DFT results

Formula	Space group	System	Functional	Remark	Result	experiment
Au4In10Bi	P-1	-	r2SCAN+SOC	-	density of electronic states g(E) within roughly 0.4 eV on either side of the Fermi level 0.341 states/eV per atom	-
Ni6In2BiSb	#187	neutral C in an interstitial position, 30-atom supercell	HSE06	-	density of electronic states g(E) within roughly 0.4 eV on either side of the Fermi level 0.381 states/eV per atom	-
Nb3W2Mo4	#164	Mo-site vanadium (next to 4 Nb and 4 W), 1/16 substitution	HSE06	-	ΔE_sub 0.14 eV	-
La2Te5	#63	neutral Te vacancy (site 2 of 5), 28-atom supercell	optB88-vdW	-	density of electronic states g(E) within roughly 0.4 eV on either side of the Fermi level 0.302 states/eV per atom	-
ordered Cd0.5Zn0.5S0.5Se0.5	#115	Zn-site Cu (next to 4 S), 1/8 substitution	HSE12s	doubtful	calculated max. energy gap near E_F 1.298 eV	Cd0.5Zn0.5S0.5Se0.5 (wurtzite, P63mc): band gap 2.43 eV (film, 300 K, optical transmission)
zinc molybdate (ZnMoO4)	#12	O-site Cl (site 3 of 5), 1/16 substitution	PBEsol+DMFT	-	maximum dynamically screened moment of a d shell in the paramagnetic state 0.874 μB; largest instantaneous d-electron local moment 1.664 μB	-
AuTlS2	#127	(100)-oriented surface, 7.4 Å thick film	MACE-MPA-0 (machine-learned potential)	-	specific surface energy 0.08 J m⁻²	-
ZrNbVGe6	P2	-	SG4	-	density of electronic states g(E) within roughly 0.4 eV on either side of the Fermi level 0.350 states/eV per atom; ΔH_mix relative to Zr2VGe6 (C222) and Nb2VGe6 (C222) -4.147 meV atom⁻¹	-
filled β-Mn-type Mo3Ni2N	-	N-site O, 1/4 substitution	HSE06	doubtful: the average over energy may be far from the value at the Fermi level itself, and can even change the other way	density of electronic states g(E) within roughly 0.4 eV on either side of the Fermi level 0.385 states/eV per atom	-
W3S4Te2	#8	Te-site Bi (site 1 of 2), 1/6 substitution	TASK	-	net spin magnetic moment per cell 0.989 μB; highest spin moment of any atom 0.262 μB	-
Ca3FeN3	#63	(001)-oriented surface, 7.4 Å thick film	PBEsol	-	net magnetic moment μ 0.41 μB/atom	-
Sc2SbO2	#139	Sb-site Ge, 1/5 substitution	PBEsol	-	density of electronic states g(E) within roughly 0.4 eV on either side of the Fermi level 0.158 states/eV per atom	-